Computed values

TlSnSbO6 in P312 by r2SCAN -> formation energy -1.4 eV/atom
Li3CaLuSiN4 in P2_1/m by r2SCAN -> formation energy -1.2 eV/atom
ordered In0.8Al0.2Sb0.2As0.8 in I-4 by HSE06 -> formation energy -0.4 eV/atom
MgCuBi in F-43m by HSE06+D3 -> formation energy -0.2 eV/atom
CuPt7Sn8Te8 in P1 by r2SCAN+rVV10 -> formation energy -0.5 eV/atom
IrCu3 in I4_132 by r2SCAN -> formation energy 0.1 eV/atom
La6Sn2C in Fm-3m by r2SCAN -> formation energy -0.6 eV/atom
Sc3Pb2N2 in R-3m by r2SCAN+rVV10 -> formation energy -1.3 eV/atom
Ge4SiS6 in Cc by r2SCAN+D4 -> formation energy -0.3 eV/atom
Rh2Bi in Fm-3m by r2SCAN -> formation energy 0.1 eV/atom
NaAlTe2 in I4/mcm by r2SCAN -> formation energy -0.8 eV/atom
Ba7Ir2O13 in C2 by r2SCAN -> formation energy -2.3 eV/atom
ordered LaGe0.5Si1.5 in Imm2 by HSE06 -> formation energy -0.7 eV/atom
TiCo2Be in Fm-3m by r2SCAN -> formation energy -0.3 eV/atom
ordered Mg0.5Zn0.5O in P3m1 by r2SCAN -> formation energy -2.3 eV/atom
SrLa2Al3O9 in P-3m1 by r2SCAN -> formation energy -3.4 eV/atom
Fe15Pd44B in P4/m by r2SCAN -> formation energy -0.1 eV/atom
LiTiP2O7 in P21 by r2SCAN+U -> formation energy -2.7 eV/atom
CsBSe2 in R-3c by HSE06 -> formation energy -0.8 eV/atom
Ca2YTh3Sb6 in P-31m by r2SCAN -> formation energy -1.1 eV/atom
RbFe12Co14Ga4 in Cmcm by r2SCAN -> formation energy -0.2 eV/atom
Tm2Be2O5 in P-1 by r2SCAN -> formation energy -3.4 eV/atom
Hf2N2Te in Immm by r2SCAN -> formation energy -1.6 eV/atom
β-MoSi2 by r2SCAN -> formation energy -0.4 eV/atom [experiment: MoSi2 (I4/mmm): formation enthalpy = -132 kJ/mol (298 K, Knudsen effusion)]